Computed values

We ran DFT (LDA) on fluorite-type AuIn<sub>2</sub> and found that its volume is 22.7 Å³ per atom. Measurements on it find a volume of 22.91 Å³/atom (diffraction).
We ran LDA+U on ScZnRhO4 (space group Imma) (+1.5% biaxial strain in the (100) plane, other dimensions held) and found that its calculated band gap is 0.50 eV.